First-principles data

AlN (-1% uniaxial deformation along [0001]) was studied in DFT-PBEsol, where its theoretical E<sub>g</sub> equals 4.08 eV. As measured, unstrained AlN (2H wurtzite, P63mc) has a band gap of 6.3 eV (direct). Bi<sub>2</sub>S<sub>2</sub>Se in Immm was studied in DFT-PBEsol, where its theoretical E<sub>g</sub> equals 0.74 eV. ZnMoO<sub>4</sub> in P2<sub>1</sub>/c (-0.5% equibiaxial strain in (001)) was studied in DFT-HSE06, where its theoretical E<sub>g</sub> equals 5.79 eV. In experiments on unstrained ZnMoO4 (P2/c), the band gap is 3.17 eV (powder, diffuse reflectance). Within DD-r2SCANH, tetragonal ZrO<sub>2</sub> (+2% equibiaxial strain in (100)) is found to have a theoretical E<sub>g</sub> of 6.18 eV. In experiments on unstrained ZrO2 (tetragonal, P42/nmc), the band gap is 5.8 eV. Within DFT-r2SCAN, ordered Hf<sub>0.5</sub>Zr<sub>0.5</sub>O<sub>2</sub> in Pc (+0.5% equibiaxial strain in (001)) is found to have a theoretical E<sub>g</sub> of 4.42 eV. Within DFT-HSE06, Al4P3Sb in Amm2 (-3.6% uniaxial strain along [100], other dimensions held) is found to have a theoretical E<sub>g</sub> of 0.51 eV. Within DFT-HSE06, ZnO is found to have a theoretical E<sub>g</sub> of 2.49 eV. Experiment gives it a band gap of 3.38 eV (wurtzite). Within DFT-HSE06, CdPbF<sub>6</sub> in R-3 (-1.5% equibiaxial strain in (0001)) (remark: doubtful: it relaxed to a cell whose proportions differ from the given one's by over 8%) is found to have a theoretical E<sub>g</sub> of 4.31 eV. SrPtO<sub>3</sub> in Imma (+1% equibiaxial strain in (100)) was studied in HISS, where its theoretical E<sub>g</sub> equals 2.22 eV. Within HISS, Au<sub>2</sub>In<sub>3</sub>Ag in P-4m2 is found to have a theoretical E<sub>g</sub> of 0.00 eV. TiRu6Rh in Fm-3m was studied in MS-B86bl, where its theoretical E<sub>g</sub> equals 0.00 eV. ordered Mg<sub>0.2</sub>Hg<sub>0.8</sub>S<sub>0.2</sub>Se<sub>0.8</sub> in R3m was studied in PBEsol0, where its theoretical E<sub>g</sub> equals 0.84 eV. Ga3BP4 in R3m (+2% uniaxial strain along [0001]) was studied in GW (G₀W₀@HSE06), where its theoretical E<sub>g</sub> equals 1.90 eV. reidite (ZrSiO<sub>4</sub>) (under 10 GPa) was studied in DFT-r2SCAN, where its theoretical E<sub>g</sub> equals 4.91 eV. As measured, ZrSiO4 (phase not stated) at ambient pressure has a band gap of 6.5 eV (approximate). LaAuO3 in R-3c was studied in DFT-HSE06, where its theoretical E<sub>g</sub> equals 0.00 eV. Within DD-RSH-CAM, BaAl2Se4 in Cccm (on the lattice of BaAl2S4) is found to have a theoretical E<sub>g</sub> of 4.32 eV. KPt<sub>2</sub>Se<sub>3</sub> in R-3m was studied in r2SCANh, where its theoretical E<sub>g</sub> equals 1.60 eV. Within DFT-HSE06, NiSn in P6<sub>3</sub>/mmc (uniaxial strain ∥ [0001]: +1.5%, transverse dimensions constant) is found to have a theoretical E<sub>g</sub> of 0.00 eV. MgIn<sub>2</sub>SnAs<sub>4</sub> in I-42m (under 2 GPa) was studied in PBE0+SOC, where its theoretical E<sub>g</sub> equals 1.53 eV. Within DFT-r2SCAN, ZrMo<sub>2</sub>AlN<sub>4</sub> in P3m1 is found to have a theoretical E<sub>g</sub> of 0.00 eV. MgTlAs in P4/nmm (on the lattice of MgTlSb) was studied in N12-SX, where its theoretical E<sub>g</sub> equals 0.16 eV. Within DFT-PBEsol, TlCd2BO3BrCl in R3 is found to have a theoretical E<sub>g</sub> of 2.81 eV. Within DFT-PBEsol, Cs<sub>2</sub>RbWF<sub>6</sub> in Fm-3m is found to have a theoretical E<sub>g</sub> of 0.00 eV. Li<sub>2</sub>BaGeSe<sub>2</sub>S<sub>2</sub> in Fmm2 was studied in DFT-PBEsol, where its theoretical E<sub>g</sub> equals 1.61 eV.